Q: What does HSE06 hybrid DFT give for Rb2CuScBr6 (Fm-3m, No. 225)?
A: The calculated VBM–CBM gap is 3.55 eV.

Q: What does HSE06 hybrid DFT give for Hg3Ta2O2F8 (P1)?
A: The calculated VBM–CBM gap is 2.22 eV.

Task: estimate the DD-r²SCANH result for orthorhombic MgSiN2 (Pna21).
Answer: calculated VBM–CBM gap 6.60 eV
In experiments on MgSiN2 (Pna21), the band gap is 5.6 eV (X-ray emission and absorption).

Task: estimate the GW (G0W0@r²SCAN) result for SrHF (Pnma, No. 62) (start: r²SCAN).
Answer: calculated VBM–CBM gap 7.34 eV

Task: estimate the r²SCAN+rVV10 result for Au3InSb2 (Cmcm).
Answer: calculated VBM–CBM gap 0.00 eV

Task: estimate the r²SCAN+rVV10 result for BiOI (I4/mmm, No. 139).
Answer: calculated VBM–CBM gap 1.88 eV
In experiments on BiOI (P4/nmm), the band gap is 1.7 eV (powder, diffuse-reflectance absorption edge).

Task: estimate the an optimally tuned hybrid with spin-orbit coupling result for SrZnSi2O6 (C2/c, No. 15).
Answer: calculated VBM–CBM gap 7.77 eV

Q: What does HSE06 hybrid DFT give for SiSeS (I2_12_12_1, No. 24)?
A: The calculated VBM–CBM gap is 3.56 eV.

Task: estimate the HSE06 hybrid DFT result for scheelite-type ThGeO4.
Answer: calculated VBM–CBM gap 6.08 eV

Q: What does GGA-PBEsol give for Heusler CuAuZn2 (Fm-3m)?
A: The calculated VBM–CBM gap is 0.00 eV.

Q: What does r2SCAN meta-GGA give for rock-salt ThP?
A: The calculated VBM–CBM gap is 0.00 eV.
In the lab, ThP (Fm-3m) shows a band gap of 0 eV (rocksalt, metallic, no gap).

Q: What does r2SCAN meta-GGA give for Y2GeB2 (Cmmm, No. 65)?
A: The calculated VBM–CBM gap is 0.00 eV.